Calculated properties

## paramontroseite vanadium dioxide, (001)-plane biaxial strain: -1%
MACE-MPA-0 (machine-learned potential) results
volume: 11.3 Å³/atom
lab value: unstrained VO2 (Pnma): volume 11.21 Å³/atom (diffraction)

## Ni6Si4Zr (P-6m2)
AM05 results
volume: 11.9 Å³/atom

## Al2C4MoTi5 (P3m1)
r2SCAN+SOC results
density of states within about 0.4 eV of the Fermi level: 0.316 states/eV per atom

## HfGeO4 (hafnium germanate) (P-42_1m)
BLYP results
formation energy: -2.56 eV/atom

## CsPSSe2 (Immm), -0.8% uniaxial strain along [100]
HSE06 results
computed smallest direct gap: 2.385 eV
energy relative to the unstrained cell: 0.133 meV/atom
uniaxial stress, positive in tension: -0.152 GPa

## IrO4W (I4_1md)
optB86b-vdW results
remark: doubtful: a missing or small moment may come from starting with too little spin, or none
magnetic moment: 0.00 μB/atom

## HgCN2 (mercury(II) cyanamide) (P2_1/c), ε_[001] = -2.4%, uniaxial
HSE06 results
computed band gap: 3.17 eV

## As2Au3CsRb2 (R-3m)
DD-r2SCANH results
computed band gap: 2.11 eV

## CdO4Rb2Zr (I-4)
MACE-MPA-0 (machine-learned potential) results
volume: 21.2 Å³/atom

## MgO (magnesium oxide) (P3m1), in the ZnO lattice
r²SCAN results
remark: without LO-TO splitting
highest zone-center phonon: 689 cm-1
lab value: unstrained MgO (rocksalt, Fm-3m): highest zone-centre phonon 396 cm⁻¹ (single crystal, 300 K, infrared spectroscopic ellipsometry)

## CuMgY2 (P4/mmm), in the MgY2Ag lattice
HISS results
computed band gap: 0.00 eV

## TaB (tantalum monoboride) (Cmcm), +1.5% [001] uniaxial strain, lateral dimensions fixed
PBEsol results
lowest optical phonon at the zone centre (negative if imaginary): 167.6 cm⁻¹

## MgPt2SrTi (I-4m2)
BLYP results
formation energy: -0.98 eV/atom

## MgGa2Se4 (magnesium gallium selenide) (R-3m)
HSE06+D3 results
computed band gap: 1.32 eV
lab value: band gap 2.2 eV (290 K, optical absorption)

## Ca3N2 (calcium nitride) (P-3m1), (10-10)-plane biaxial strain: +1.2%
GW (G₀W₀@r2SCAN) results
computed smallest direct gap: 2.851 eV
lab value: unstrained Ca3N2 (α, anti-bixbyite, Ia-3): band gap 1.55 eV

## NiAs-type niobium monosulfide (P6_3/mmc), (10-10)-plane biaxial strain: +1.5%
vdW-DF3-opt1 results
lowest optical phonon at the zone centre (negative if imaginary): 136.3 cm⁻¹

## Al2Cu2Ga (P-3m1)
HSE06 results
lowest optical phonon at the zone centre (negative if imaginary): 109.0 cm⁻¹

## Rh3NiGa2 (P-3m1), +2.25% shear strain between [0001] and [11-20]
LDA (VWN) results
density of states within about 0.2 eV of the Fermi level: 1.093 states/eV per atom
largest spin moment on one atom: 0.000 μB

## CdHfZn4 (P4/mmm)
HSE06 results
computed band gap: 0.00 eV

## AuGaTe2 (I-42d), +1.2% uniaxial strain along [110]
LDA results
volume: 28.7 Å³/atom

## MnAl (manganese aluminum) (P4/mmm), external pressure of 15 GPa
PBEsol+DMFT results
largest lasting moment of a d shell in the paramagnet: 1.677 μB
largest instantaneous moment of a d shell: 2.389 μB
mass enhancement of the quasiparticles: 3.601

## AsSb4Y5 (I4/mmm)
PBEsol results
lowest optical phonon at the zone centre (negative if imaginary): 38.21 cm⁻¹

## AgK3O2 (Ibam)
PBEsol results
elastic Debye temperature: 201.4 K

## Cd2HgMgTe4 (Pmm2)
HSE06 results
formation energy: -0.63 eV/atom